orthorhombic GeSe, O substitutional on Se (O_Se), sublattice concentration 1/16
functional: DFT-LDA
calculated largest spacing between adjacent energy levels near the Fermi level: 0.601 eV
calculated gap between the highest occupied and lowest unoccupied levels: 0.601 eV
observed: undoped GeSe (orthorhombic, Pnma): band gap = 1.16 eV

Ag2Bi2Cs3Rb (space group Pm), K substitutional on Cs (K_Cs) (site 1 of 3), with 8.33% potassium
functional: GGA-PBEsol
calculated largest spacing between adjacent energy levels near the Fermi level: 0.823 eV
calculated gap between the highest occupied and lowest unoccupied levels: 0.823 eV

AlB4InN6 (space group P3m1)
functional: AK13
calculated largest spacing between adjacent energy levels near the Fermi level: 0.302 eV
calculated gap between the highest occupied and lowest unoccupied levels: 0.302 eV

SSeTe2Zn4 (space group R3m), Al substitutional on Zn (Al_Zn) (next to 3 S and 1 Te), sublattice concentration 1/16
functional: optPBE-vdW
calculated largest spacing between adjacent energy levels near the Fermi level: 0.219 eV
calculated gap between the highest occupied and lowest unoccupied levels: 0.000 eV

alpha-LiMgN (space group F-43m), neutral vacancy on the N sublattice (V_N), supercell of 48 atoms
functional: HSE06 hybrid DFT
calculated largest spacing between adjacent energy levels near the Fermi level: 2.642 eV
calculated gap between the highest occupied and lowest unoccupied levels: 0.000 eV
observed: undoped LiMgN (alloy, Fm-3m): band gap = 3.2 eV (photoacoustic spectroscopy)

Al3N7Sc4 (space group C2/m), neutral vacancy on the Al sublattice (V_Al) (site 1 of 2), supercell of 42 atoms
functional: HISS
calculated largest spacing between adjacent energy levels near the Fermi level: 1.547 eV
calculated gap between the highest occupied and lowest unoccupied levels: 0.000 eV
maximum local spin moment: 0.412 μB

M'-LuTaO4 (space group P2/c)
functional: SCAN0
calculated largest spacing between adjacent energy levels near the Fermi level: 6.740 eV
calculated gap between the highest occupied and lowest unoccupied levels: 6.740 eV

O4SnSr2 (space group P4_2/ncm), Ba substitutional on Sr (Ba_Sr), sublattice concentration 1/8
functional: optB86b-vdW
calculated largest spacing between adjacent energy levels near the Fermi level: 2.936 eV
calculated gap between the highest occupied and lowest unoccupied levels: 2.936 eV
observed: undoped O4SnSr2 (Cmce): optical gap = 4.6 eV (roughly, at an unstated temperature, by optical absorption)

O2Si (space group P6_322), Zn substitutional on Si (Zn_Si), sublattice concentration 1/12
functional: HSE06 hybrid DFT
calculated largest spacing between adjacent energy levels near the Fermi level: 5.328 eV
calculated gap between the highest occupied and lowest unoccupied levels: 1.049 eV
total spin magnetic moment of the cell: 2 μB
maximum local spin moment: 0.486 μB
observed: undoped O2Si (amorphous, fused silica): band gap = 9.0 eV (298 K)

LaBiTe (space group Pnma), neutral Bi-on-Te antisite, 24-atom cell
functional: HSE06 hybrid DFT
calculated largest spacing between adjacent energy levels near the Fermi level: 0.254 eV
calculated gap between the highest occupied and lowest unoccupied levels: 0.000 eV

AlBiO6Sr2 (space group P2_1/c), neutral vacancy on the O sublattice (V_O) (site 2 of 3), supercell of 40 atoms
functional: DD-RSH-CAM
calculated largest spacing between adjacent energy levels near the Fermi level: 3.172 eV
calculated gap between the highest occupied and lowest unoccupied levels: 3.172 eV

Ga2STe, 2D sheet
functional: GGA-PBEsol
calculated largest spacing between adjacent energy levels near the Fermi level: 0.872 eV
calculated gap between the highest occupied and lowest unoccupied levels: 0.872 eV

Ag2Br4Hg (space group I-42m), Se substitutional on Br (Se_Br), sublattice concentration 1/20
functional: GGA-PBEsol
calculated largest spacing between adjacent energy levels near the Fermi level: 0.703 eV
calculated gap between the highest occupied and lowest unoccupied levels: 0.123 eV

Tl2PbHfSe4 (space group C2/c), neutral Hf vacancy, 32-atom cell
functional: HSE06 hybrid DFT
calculated largest spacing between adjacent energy levels near the Fermi level: 0.449 eV
calculated gap between the highest occupied and lowest unoccupied levels: 0.000 eV

hexagonal F6GeRb2 (space group P6_3mc)
functional: AM05
calculated largest spacing between adjacent energy levels near the Fermi level: 6.215 eV
calculated gap between the highest occupied and lowest unoccupied levels: 6.215 eV

Rb2NiS2 (space group Immm), As substituting for S, 6.25% As
functional: HSE06 hybrid DFT
calculated largest spacing between adjacent energy levels near the Fermi level: 1.140 eV
calculated gap between the highest occupied and lowest unoccupied levels: 1.140 eV
total spin magnetic moment of the cell: 1 μB
maximum local spin moment: 0.247 μB